Calculated properties

Experimentally, CsHoZnTe3 (Cmcm) has a volume of 35.31 Å³/atom (153 K, diffraction).
Q: What does PBE0 give for CsHoZnTe3 (Cmcm)?
A: The volume is 37 Å³/atom.

Experiment gives GaTe (C2/m) a formation enthalpy of -78.8 kJ/mol (298 K, calorimetry).
Task: estimate the DFT-PBEsol result for α-gallium telluride.
Answer: heat of formation -0.3 eV atom⁻¹

Experimentally, LiCl (Fm-3m) has a formation enthalpy of -97.7 kcal/mol (single crystal, 298 K).
Task: estimate the PET-OMATPES (a learned potential that was trained on r2SCAN), at its own relaxed structure and not DFT's result for B1 lithium chloride.
Answer: heat of formation -2.1 eV atom⁻¹

Task: estimate the r2SCAN0 result for SrSeO4 (P21/c).
Answer: calculated electronic band gap 7.4 eV

Task: estimate the revPBE+D3 result for L12 Mn3Ir (Pm-3m).
Answer: total magnetic moment per atom 0.3 μ_B/atom

Q: What does rev-vdW-DF2 give for CrB-type scandium monosilicide?
A: The volume is 18 Å³/atom.

Q: What does vdW-DF3-opt2 give for pyrite-type manganese disulfide?
A: The isotropic modulus of rigidity is 106 GPa, the effective isotropic Young modulus Y is 257 GPa, the Poisson coefficient ν in the isotropic approximation is 0.213, the second-order elastic constant C11 is 362 GPa, the second-order elastic constant C12 is 42.5 GPa and the second-order elastic constant C13 is 42.5 GPa.

Q: What does r2SCAN+D3 give for farringtonite magnesium phosphate?
A: The calculated minimum direct band gap is 6.04 eV.